First-principles data

formula; symmetry; case; method; remark; result; expt.
trigonal Na₂BaFeV₂O₈; P3̄m1; -; DFT-PBEsol; -; volume 13 Å³/atom; volume = 13.65 Å³/atom (293 K, diffraction)
Pd4Au; Immm; -; SevenNet-0 (machine-learned potential); -; formation energy 0.0 eV/atom; -
cubic Sc₆Sn₂N; Fm3̄m; -; BEEF-vdW; -; volume 20 Å³/atom; -
tetragonal Ta₂Pd; P4/nmm; -; DFT-PBEsol; -; "elastic constant C33 290.4 GPa; elastic constant C44 93.87 GPa; Poisson's ratio (Hill average) 0.346; longitudinal speed of sound in a polycrystal 4.513 km/s; transverse speed of sound in a polycrystal 2.192 km/s; elastic Debye temperature 287.4 K"; -
CoNiPtCu4; C2/c; -; EAM (force field); -; "shear modulus (Hill average) 62.40 GPa; Young's modulus (Hill average) 166.2 GPa; highest zone-centre vibration of the computed cell 296.7 cm⁻¹; energy of mixing from CoPt2Cu4 and CoNi2Cu4 in the Immm structure -1.227 meV/atom; Poisson's ratio (Hill average) 0.332; longitudinal speed of sound in a polycrystal 4.617 km/s"; -
Ti6CO2; Pnnm; (001) surface, 4.4 Å film; DFT-r2SCAN; -; computed band gap 0.0 eV; -
(100) triclinic Ag₈Cu surface; P1̄; 9.4 Å thick layer; DFT-HSE06; -; work function 4.0 eV; -
(010) monoclinic Rb₄Hg₂O surface; C2/m; 8.5 Å thick layer; r2SCAN+D3(BJ)-ATM; doubtful: the cells may differ in a second way, such as a distortion that only some of them made, so their differences needn't come from the stated change; ionization energy 1.9 eV; -